First-principles data

1. AuBiOTe in Cmme, at 4.5 GPa: PET-MAD-S 1.6 (machine-learned potential) cell volume per atom 20.8 A^3/atom
2. cadmium zinc selenide (Cd2ZnSe3) in Imm2: LDA cell volume per atom 25.0 A^3/atom
3. AlAtSe in C2/m: rVV10 cell volume per atom 33.7 A^3/atom
4. hafnium lead oxide (Hf3PbO8) in Immm: SevenNet-0 (machine-learned potential) cell volume per atom 13.1 A^3/atom
5. Al3As3Ga2Sb2 in Imm2: Hartree-Fock cell volume per atom 26.3 A^3/atom
6. super-Cmcm indium monoantimonide, +2.4% uniaxial strain along [001]: AM05 cell volume per atom 27.5 A^3/atom; vs experimental value: unstrained InSb (F-43m): volume 34.12 Å³/atom (diffraction)
7. TiAg2Au intermetallic in Fmmm: HSE03 (remark: doubtful) cell volume per atom 17.7 A^3/atom
8. Sc4S in R-3m, at 1 GPa: LDA cell volume per atom 20.7 A^3/atom
9. PbHg3Se2Te2 in Cm: HSE cell volume per atom 33.0 A^3/atom
10. V2Cu3Pd3 intermetallic in C222: r²SCAN (remark: not the ground state) cell volume per atom 13.4 A^3/atom
11. lanthanum platinum silicide (LaPtSi2) in R-3m: AM05 cell volume per atom 19.3 A^3/atom
12. Pd4AuIn in C2/m: r²SCAN cell volume per atom 16.0 A^3/atom